Calculated properties

1. tetragonal ordered In0.5Al0.5Sb in P-4m2, +0.5% uniaxial strain along [100]: PBE0 theoretical minimum direct energy gap 1.912 eV
2. monoclinic Mg4ZrTiO8 in C2/m: MACE-MPA-0+D3(BJ) (machine-learned potential) ΔHf -3.11 eV per atom
3. Pb2ZrTiO6 in Pmm2: r²SCAN cell volume per atom 13.8 Å³ per atom
4. MnZnAsBr in P3m1, at 4 GPa: PBEsol net magnetic moment μ 1.07 μ_B/atom
5. monoclinic AlGaNAs in Cm: r²SCAN theoretical density 4.708 g/cc, mean nearest-neighbour (NN) spacing 2.070 angstrom, lattice parameter a 12.11 angstrom, b 3.547 angstrom, cell length c 6.187 angstrom, angle between the a and c axes of the conventional cell 99.89 °
6. CsH2PO4 in P21: HSE06@PBE theoretical band gap 6.86 eV
7. GeSiC2 in P3m1: HSE06@PBE theoretical band gap 2.61 eV
8. rhombohedral LiSbO3 in R-3: PBEsol electron band mass 0.43 mₑ
9. GdFeGe2O7 in Cmme: PBE+U net magnetic moment μ 1.09 μ_B/atom
10. trigonal CoPt2Si6 in P-3m1: MACE-MPA-0 (machine-learned potential) ΔHf -0.43 eV per atom
11. Heusler VFe2Al: r²SCAN cell volume per atom 11.4 Å³ per atom
12. hexagonal IrAl5Cu in P-6m2, +3% biaxial strain in the (0001) plane: PET-OMAD-S (machine-learned potential) total energy per atom referenced to zero strain 10.41 meV atom⁻¹, average in-plane stress (tensile positive) 3.497 GPa
13. monoclinic ordered Ge2.5Si0.5N4 in Pm: PBE cell volume per atom 12.5 Å³ per atom
14. ordered Bi2S0.5Se2.5, 2D sheet: rVV10 ionisation energy 5.97 eV
15. tetragonal LaYAl2O6 in I-42m, -1% biaxial strain in the (001) plane: r²SCAN theoretical minimum direct energy gap 4.104 eV
16. monoclinic Sn2HfGeN4 in Cm: LDA cell volume per atom 15.0 Å³ per atom
17. ε-TaN in P-62m: PBEsol lattice parameter a 5.183 angstrom, cell length c 2.899 angstrom, theoretical density 14.40 g/cc, mean nearest-neighbour (NN) spacing 2.078 angstrom, minimum pair distance r_min around Ta sites 2.039 angstrom; vs lab value: a = 5.191, c = 2.906 Å (ε, hexagonal), density 14.36 g/cm³ (hexagonal, theoretical (X-ray) density)
18. PbO in P4/nmm, on the lattice of SnO: PBE+D3(BJ) lowest ω_opt(Γ) (< 0 if imaginary) 94.47 cm^-1
19. GaN in P63/mmc: r2SCAN+rVV10 hole eff. mass (directional harmonic avg.) 1.602 mₑ; vs lab value: GaN (wurtzite, P63mc): hole mass 0.8 m_e (approximate)
20. monoclinic CuGaSSe in Cc, +2.4% biaxial strain in the (100) plane: PET-MAD-S 1.6 (machine-learned potential) total energy per atom referenced to zero strain 9.758 meV atom⁻¹, average in-plane stress (tensile positive) 3.186 GPa
21. S in P3221: PBE theoretical density 1.564 g/cc, mean nearest-neighbour (NN) spacing 2.078 angstrom, cell length c 4.423 angstrom, average distance from the S site to its 2 nearest neighbors 2.078 angstrom; vs lab value: S (rhombic α, Fddd): density 2.07 g/cm³ (293 K)
22. A-type Lu2O3 in P-3m1, -1.5% biaxial strain in the (0001) plane: PBEsol cell volume per atom 12.4 Å³ per atom; vs lab value: unstrained Lu2O3 (I213): volume 14.02 Å³/atom (diffraction)
23. WSTe in P-6m2: PBEsol (remark: doubtful: it includes the strain energy of another functional's geometry) ΔHf -0.38 eV per atom
24. CaC2-type BaO2, +3% uniaxial strain along [110]: r²SCAN electron band mass 0.58 mₑ
25. perovskite CsCaCl3, -1.5% biaxial strain in the (110) plane: PET-MAD-S 1.6+D3(BJ) (machine-learned potential) lowest ω_opt(Γ) (< 0 if imaginary) 52.83 cm^-1
26. tetragonal RbSnBr2I in P4/mmm: PBE ΔHf -1.19 eV per atom
27. tetragonal H in I4/mmm, +2.4% uniaxial strain along [001]: rev-vdW-DF2 total energy per atom referenced to zero strain 0.007 meV atom⁻¹, uniaxial normal stress (compression negative) -0.021 GPa
28. monoclinic ordered W0.5Mo0.5Si2 in C2/m: PBEsol cell volume per atom 13.3 Å³ per atom
29. HgZn3S4 in P3m1, +2% biaxial strain in the (10-10) plane: PBE theoretical minimum direct energy gap 0.775 eV
30. trigonal ordered AlP0.5As0.5 in P3m1, +2% biaxial strain in the (0001) plane: GFN1-xTB (tight binding) total energy per atom referenced to zero strain 7.175 meV atom⁻¹, average in-plane stress (tensile positive) 2.575 GPa
31. ilmenite CdSnO3 in R-3: r²SCAN (remark: doubtful: it includes the strain energy of another functional's geometry) ΔHf -1.70 eV per atom
32. cubic KCaPbNbO6 in F-43m: PBEsol cell volume per atom 13.7 Å³ per atom